Simulation summary

rutile magnesium fluoride; PET-MAD-S 1.6 (machine-learned potential); volume 10.8 Å³ per atom [experimental value: volume = 10.73 Å³/atom (diffraction)]
Si2GeO6 (space group No. 5); HSE06@PBE; theoretical smallest direct gap 6.776 eV
SnPb2S3 (space group I4/mmm), +1.5% uniaxial strain along [001], other dimensions held; SCAN; theoretical smallest direct gap 0.174 eV
FeCo2Ni (space group No. 65); r2SCAN; density of states within about 0.2 eV of the Fermi level 0.784 states/eV per atom; mean Fermi velocity 3.411 10⁵ m/s; spin polarisation near the Fermi level -68.37 %; largest spin moment on one atom 2.873 μB
Hf2ZrTiN4Br4, free-standing 2D crystal, +2.25% biaxial strain in its plane; PET-OMat-S+D3(BJ) (machine-learned potential); energy relative to the unstrained cell 13.13 meV/atom; mean in-plane stress, positive in tension 3.761 N/m
TaWTi6C8 (space group No. 10), -2.25% uniaxial strain along [010], other dimensions held; PBEsol; density of states within about 0.4 eV of the Fermi level 0.258 states/eV per atom; energy relative to the unstrained cell 9.572 meV/atom; uniaxial stress, positive in tension -13.79 GPa
B1 lanthanum nitride, +2% biaxial strain in the (001) plane; PBEsol+SOC; theoretical band gap 0.00 eV
cubic perovskite strontium titanium oxide, +2% biaxial strain in the (001) plane; HSE06; theoretical band gap 3.16 eV [experimental value: unstrained SrTiO3 (Pm-3m): band gap = 3.2 eV (bulk)]